| Compound | Symmetry | System | Functional | Remark | Result | measured |
|---|---|---|---|---|---|---|
| 1T-lithium vanadium disulfide | - | - | LDA | - | atomic volume 13.9 Å³ per atom | volume 15.19 Å³/atom (diffraction) |
| FePtB | Ima2 | - | PBEsol | - | theoretical band gap 0.00 eV | - |
| ZrTiSe4 | P-4m2 | - | SevenNet-0 (machine-learned potential) | - | formation energy per atom -1.04 eV atom⁻¹ | - |
| CdMnO2 | R-3m | -1.2% biaxial strain in the (0001) plane | SevenNet-l3i5 (machine-learned potential) | - | E(ε) − E(0) 2.013 meV/atom; mean in-plane normal stress in the tension-positive convention -2.154 GPa | - |
| tin(IV) nitride | I-43d | - | HSE06@PBE | - | theoretical band gap 0.62 eV | Sn3N4 (γ, spinel, Fd-3m): band gap 1.55 eV |
| HfCoNiSi2 | I-4m2 | +1% uniaxial strain along [110] | PBEsol | - | atomic volume 13.2 Å³ per atom | - |
| B20 CoSi | P213 | - | AM05 | - | frequency of the lowest Γ-point optical mode (negative values denote imaginary frequencies) 212.0 cm^-1 | - |
| HfTaN2 | P-6m2 | - | rVV10 | doubtful | ⟨vF⟩ 4.773 10⁵ m/s | - |
| cubic aluminium phosphide | - | +1.6% biaxial strain in the (001) plane | PBE+D3(BJ) | - | directional harmonic mean hole mass ⟨1/mh*⟩⁻¹ 0.373 mₑ; E(ε) − E(0) 4.123 meV/atom; mean in-plane normal stress in the tension-positive convention 1.992 GPa | - |
| GaVO4 | Cmmm | - | PW91 | - | atomic volume 10.3 Å³ per atom | - |
| InAlSb2 | P-4m2 | - | PBE | - | theoretical band gap 0.32 eV | - |
| TiSi2O6 | C2 | +1.5% biaxial strain in the (001) plane, other dimensions held | PBE | - | E(ε) − E(0) 1.566 meV/atom; mean in-plane normal stress in the tension-positive convention 1.133 GPa | - |
| HfZrN2 | P-6m2 | -2% biaxial strain in the (0001) plane | PBE | doubtful | ⟨vF⟩ 4.888 10⁵ m/s | - |
| WSSe | P-3m1 | +2% uniaxial strain along [11-20] | PBE+D3(BJ) | doubtful | average electron effective mass 0.53 mₑ | - |
| gamma-TiCu | P4/nmm | - | PBE | - | atomic volume 14.4 Å³ per atom | volume 14.22 Å³/atom (diffraction) |
| 4H-silicon carbide | - | +2% biaxial strain in the (11-20) plane | r²SCAN | - | average electron effective mass 0.35 mₑ | unstrained SiC (4H, P63mc): electron mass 0.36 m_e (300 K) |